{"formula": "AlMgB₄", "sg": "P6/mmm, no. 191", "case": "Sn at the Mg position, 1 out of 4", "xc": "r2SCAN meta-GGA", "a-axis length [Å]": 3.042, "unit-cell parameter c [Å]": 6.884, "mean distance between the dopant and its 12 nearest neighbours [Å]": 2.593, "volume change per atom [%]": 3.601}
{"formula": "AuSbTe", "sg": "C2/c, no. 15", "xc": "r2SCAN meta-GGA", "a-axis length [Å]": 12.05, "lattice parameter b [Å]": 4.761, "unit-cell parameter c [Å]": 12.57, "lab value": "a = 11.947, b = 4.481, c = 12.335 Å (single crystal, single-crystal X-ray diffraction, on the paper's own axes)"}
{"formula": "Ba4PdAg3", "sg": "Pmm2", "xc": "r2SCAN meta-GGA", "a-axis length [Å]": 4.615, "lattice parameter b [Å]": 4.888, "unit-cell parameter c [Å]": 12.36}
{"formula": "Cu2CdSiSSe3", "sg": "Cm", "case": "Cl substituting for S, 1 in 4", "xc": "r2SCAN meta-GGA", "a-axis length [Å]": 8.062, "lattice parameter b [Å]": 8.218, "unit-cell parameter c [Å]": 6.677, "mean distance between the dopant and its 3 nearest neighbours [Å]": 2.846, "volume change per atom [%]": 3.210}
{"formula": "Ga3Al4P6As", "sg": "R3m", "case": "Ge substituting for Ga (next to 4 P), 1 in 9", "xc": "r2SCAN meta-GGA", "a-axis length [Å]": 3.896, "unit-cell parameter c [Å]": 66.47, "mean distance between the dopant and its 4 nearest neighbours [Å]": 2.405, "volume change per atom [%]": 0.200}
{"formula": "Mo₅Ta₃", "sg": "Cmmm, no. 65", "xc": "r2SCAN meta-GGA", "a-axis length [Å]": 6.393, "lattice parameter b [Å]": 9.041, "unit-cell parameter c [Å]": 4.530}
{"formula": "H₄CrO₂Cl₂", "sg": "C2/m, no. 12", "xc": "DFT (PBEsol)", "remark": "not the ground state", "a-axis length [Å]": 7.746, "lattice parameter b [Å]": 8.318, "unit-cell parameter c [Å]": 3.827}
{"formula": "Y2Pt5Si2", "sg": "P4/mmm", "xc": "r2SCAN meta-GGA", "a-axis length [Å]": 4.145, "unit-cell parameter c [Å]": 8.976}